In experiments on V2MoO8 (Cmm2), the volume is 13.18 Å³/atom (diffraction). PBEsol+U predicts that V2MoO8 (vanadium molybdenum oxide) (Cmm2, No. 35) has a V/N of 12.9 Å³/atom.
EAM (force field) gives Zr2W3Ni intermetallic (C2, No. 5) (at 8 GPa) a V/N of 16.4 Å³/atom.
PET-OMat-S (machine-learned potential) predicts that Sr2Pt4Si3 (strontium platinum silicide) (I-4m2, No. 119) has a lowest ω_opt(Γ) (< 0 if imaginary) of 56.74 cm^-1.
TM predicts that VB4 (vanadium boride) (Immm, No. 71) has a density of electronic states g(E) within roughly 0.2 eV on either side of the Fermi level of 0.306 states/eV per atom.
PET-MAD-S 1.6 (machine-learned potential) predicts that ZrTaAg8 intermetallic (C2/m, No. 12) (remark: without LO-TO splitting) has a maximum zone-center phonon frequency (no LO-TO splitting) of 195 cm^-1.
revTPSS predicts that LiVPO5 (C2/m, No. 12) has a magnetization M of 0.12 μB per atom.
DD-r2SCANH gives C6H9N3S2 (P21, No. 4) (-1.5% biaxial strain in the (001) plane) a calculated band gap Eg of 3.95 eV.
r²SCAN predicts that In3Ga2AlP6 (indium gallium aluminum phosphide) (Pm, No. 6) (at 6 GPa) has an a of 5.562 Å, a b lattice parameter of 3.915 Å, a c-axis length of 11.79 Å, a ρ of 4.506 g cm⁻³, a mean distance to the closest neighbouring atom of 2.357 Å and a smallest first-neighbour distance of indium of 2.472 Å.
PET-OMat-S+D3(BJ) (machine-learned potential) gives Ba3As2Sb (P-62m) (remark: without LO-TO splitting) a maximum zone-center phonon frequency (no LO-TO splitting) of 187 cm^-1.
LDA gives CsSrCO3F (P-6m2, No. 187) (-3% biaxial strain in the (11-20) plane) an electron effective mass m* of 0.49 m0.
r2SCAN+D4 gives CGa4Br6O (R3m, No. 160) (at 1 GPa) a V/N of 27.2 Å³/atom.
PBEsol+DMFT gives SrPdSb2O6 (R3) a largest paramagnetic-state d-shell local moment at long times of 0.017 μB and an instantaneous d-shell moment (maximum over sites) of 1.112 μB.